First-principles data

According to vdW-DF-C09, Fe3Co4PtPd4 (No. 25) (constrained to the Fe3Co4PtNi4 lattice) has a magnetic moment of 1.35 μB per atom. At the DFT-r2SCAN level, PdMn (P4/mmm) (remark: not the ground state) shows a magnetic moment of 2.30 μB per atom. At the PBE+U level, Gd3Ag4Si6 (No. 139) shows a magnetic moment of 1.65 μB per atom. According to RPBE, LaFeAl2O6 (No. 225) (remark: not the ground state) has a magnetic moment of 0.49 μB per atom. According to DFT-PBEsol, CsCuVN2 (P-4m2) (remark: doubtful) has a magnetic moment of 0.07 μB per atom. According to PBE+U, EuPt2CP (No. 63) has a magnetic moment of 0.00 μB per atom. At the DFT-PBE level, TiMnN (No. 119) shows a magnetic moment of 0.84 μB per atom. At the DFT-PBEsol level, NaMgNdHg (No. 216) (under uniaxial strain of -1% in the [001] direction) (remark: not the ground state) shows a magnetic moment of 1.03 μB per atom. At the DFT-HSE06 level, CaIrO3-type NaCoF3 shows a magnetic moment of 0.60 μB per atom. At the DFT-PBE level, Y2CuMn3Ge4 (No. 25) shows a magnetic moment of 0.00 μB per atom. At the DFT-PBEsol level, LiSr3IrO6 (No. 167) (+1% (0001) biaxial strain, out-of-plane dimension fixed) shows a magnetic moment of 0.18 μB per atom. According to DFT-PBE, FeO (No. 225) (initial structure: rock salt) has a magnetic moment of 2.00 μB per atom. At the vdW-DF-cx level, Mn4Sb3As (P-6m2) shows a magnetic moment of 1.54 μB per atom. At the SCAN level, MnCoB2 (No. 11) shows a magnetic moment of 0.57 μB per atom. Experiment gives Co0.5Mn0.5B (alloy, Pnma) a saturation moment per atom of 0.4245 μB (VSM). According to DFT-PBE, FePtSe2 (No. 164) has a magnetic moment of 0.71 μB per atom. At the DFT-r2SCAN level, Y2CoTiO6 (No. 225) (constrained to the La2CoTiO6 lattice) shows a magnetic moment of 0.30 μB per atom. At the DFT (LDA) level, hexagonal close-packed Ni shows a magnetic moment of 0.63 μB per atom. As measured, Ni (Fm-3m) has a saturation moment per atom of 0.616 μB (extrapolated to 0 K). According to DFT-PBE, YFeO3 (No. 221) has a magnetic moment of 0.51 μB per atom. According to MS2, Dy3AlN (Pm-3m) has a magnetic moment of 2.91 μB per atom. According to DFT-PBEsol, alpha-Na2IrO3 has a magnetic moment of 0.16 μB per atom. According to DFT-PBEsol, Rh2Co3Cu3Al8 (No. 25) (sheared by +2.25% between the [100] and [010] axes) has a magnetic moment of 0.04 μB per atom. According to DFT-PBEsol, FeCo2NiB2 (No. 8) (biaxial ε_∥ = +2%, (001) plane) has a magnetic moment of 0.69 μB per atom. According to DFT-r2SCAN, K2Nb4V2O13 (No. 12) has a magnetic moment of 0.00 μB per atom. According to DFT-PBE, CrTiNbN3 (P-3m1) (P-3m1 order with 0% unlike pairs) has a magnetic moment of 0.37 μB per atom. According to DFT-PBE, ScCrBC (No. 59) has a magnetic moment of 0.00 μB per atom. At the DFT-PBEsol level, MnFeAs (No. 189) shows a magnetic moment of 1.40 μB per atom. At the RPBE level, NaTiSSe (No. 25) (biaxial ε_∥ = +3%, (001) plane) shows a magnetic moment of 0.25 μB per atom. According to DFT (LDA), Mn2NiAuSb2 (No. 160) (P = 2 GPa) has a magnetic moment of 1.46 μB per atom. According to PBE+U, Li2BeCrO4 (No. 20) has a magnetic moment of 0.25 μB per atom. According to DFT (LDA), Mn2Sb2Te5 (P-3m1) (spins ferromagnetic) has a magnetic moment of 1.05 μB per atom. According to DFT-PBEsol, Ru2ZrTiN4 (No. 65) (P = 2 GPa) has a magnetic moment of 0.09 μB per atom. At the PBE+D3(BJ) level, VSn3S6Se2 (No. 10) (+1.6% (001) biaxial strain, out-of-plane dimension fixed) shows a magnetic moment of 0.06 μB per atom.